Calculated properties

KIO$_{3}$ (potassium iodate) [P6$_{3}$, No. 173] / GGA-PBEsol / average volume per atom 24 Å3/atom; vs expt.: KIO3 (P1): volume = 17.76 Å³/atom (diffraction)
AlPbTe3 [P-31m] / vdW-DF3-opt2 / average volume per atom 32 Å3/atom
GaAlNP [R3m], -1% biaxial strain in the (0001) plane / MACE-MPA-0 (machine-learned potential) / average volume per atom 16 Å3/atom
TaSi$_{3}$CGe$_{3}$ [R3m, No. 160] / GGA-PBEsol / average volume per atom 19 Å3/atom
AlZn$_{2}$AuLa [Imm2, No. 44] / r²SCAN+D3(BJ) / average volume per atom 20 Å3/atom
Ru$_{3}$Ni$_{2}$ [R$\bar{3}$m, No. 166] / r²SCAN / average volume per atom 13 Å3/atom
IrAgCu3 [Cm], +1.2% biaxial strain in the (001) plane / GGA-PBEsol / average volume per atom 13 Å3/atom
GeSi$_{2}$ [I$\bar{4}$m2, No. 119], (001)-plane biaxial strain: -1% / GFN1-xTB (tight binding) / average volume per atom 23 Å3/atom
CdAsBr [P2$_{1}$/m, No. 11] / rVV10 / average volume per atom 29 Å3/atom
NdGeBi [Cmcm] / GGA-PBEsol / average volume per atom 26 Å3/atom
Sc$_{2}$Y$_{4}$C$_{3}$ [C2/m, No. 12] / optPBE-vdW / average volume per atom 21 Å3/atom
Sc$_{2}$AgLiS$_{4}$ [I$\bar{4}$, No. 82] / PET-MAD-S 1.6 (machine-learned potential) / average volume per atom 24 Å3/atom
RuGe$_{2}$ [C2/m, No. 12], pressure: 20 GPa / r²SCAN+SOC / average volume per atom 14 Å3/atom
YB$_{2}$C$_{2}$ [P4/mbm, No. 127] / GGA-PBEsol / average volume per atom 10 Å3/atom
Li2O [P42/mnm], -2.4% biaxial strain in the (110) plane / rigid-ion Morse (force field) / average volume per atom 10 Å3/atom; vs expt.: unstrained Li2O (Fm-3m): volume = 8.23 Å³/atom (diffraction)
zinc-blende cadmium selenide / HSE / average volume per atom 29 Å3/atom; vs expt.: CdSe (P63mc): volume = 28.05 Å³/atom (diffraction)